Calculated properties

WIr3O8 [Cmmm], P substituting for O (site 1 of 3), 1 in 16 by GGA-PBE → substitution energy E<sub>sub</sub> 1.57 eV
Ge<sub>2</sub>CO<sub>2</sub> [I-4m2], neutral Ge vacancy, 25-atom supercell by PBE+D3(BJ) → average outward displacement of the defect's nearest neighbors -0.034 Å, largest displacement magnitude among host-lattice atoms 0.736 Å
ZrHfO<sub>4</sub> [P-4m2], neutral O vacancy (next to 2 Zr), (001)-oriented, in-plane biaxial strain of +2.4%, supercell size 24 atoms by GGA-PBE → largest displacement magnitude among host-lattice atoms 0.086 Å
PtIrSi<sub>2</sub> [Pmn2<sub>1</sub>], Bi at the Si position (site 1 of 2), 1 out of 16 by GGA-PBE → substitution energy E<sub>sub</sub> 2.94 eV
Si-I, (111) facet, H-passivated thin film, t = 9.5 Å by GGA-PBE → ionization energy 4.84 eV
Na2TaNbO6 [R3] by r2SCAN+D3(BJ) → bulk elastic modulus 93 GPa
4H-Au by LDA → average volume per atom 16.6 Å^3/atom; vs experiment: Au (Fm-3m): volume = 16.88 Å³/atom (293 K, diffraction)
TaSi<sub>5</sub>C<sub>6</sub> [P3m1], P at the C position (site 3 of 6), 1 out of 24 by r²SCAN → substitution energy E<sub>sub</sub> 1.70 eV
GeSb2Se4 [R3m], sheet, 1 layer by LDA (remark: doubtful) → CBM depth below vacuum 4.94 eV
In3P2As [I-4m2], (100) surface, 6.4 Å film by HSE → ionization energy 5.48 eV
CdHgI4 [P-4m2], Te substituting for I (next to 2 Cd), 25% Te by r2SCAN+D3(BJ) → computed highest occupied to lowest unoccupied eigenvalue gap 0.000 eV
Li4Cd2SnGeS8 [Pm] by r²SCAN → computed energy band gap 2.63 eV
MoZrHf<sub>6</sub>N<sub>4</sub> [Imm2] by GGA-PBE → ρ 12.03 g/cm^3, mean distance to the closest neighbouring atom 2.195 Å, lattice parameter a 6.456 Å, b-axis length 7.550 Å, lattice constant c 7.444 Å, mean bond length at the Zr site for 3-fold coordination 2.242 Å
In<sub>3</sub>PAs<sub>2</sub> [P3m1], (11-20) facet, 4.3 Å thick by HSEsol → CBM depth below vacuum 3.41 eV
WSeTe [P6<sub>3</sub>mc], As at the Te position, 1 out of 8 by LDA (remark: doubtful: it includes the strain energy of another functional's geometry) → substitution energy E<sub>sub</sub> 0.51 eV
Ga<sub>3</sub>In<sub>3</sub>Se<sub>2</sub>Te<sub>4</sub> [Cm], As at the Te position (site 2 of 4), 1 out of 12 by r2SCAN+D3(BJ) → lattice parameter a 17.79 Å, b-axis length 4.096 Å, lattice constant c 10.60 Å, average distance from the dopant site to its 3 nearest neighbors 2.543 Å, ΔV<sub>atom</sub>/V<sub>atom</sub> -2.585 %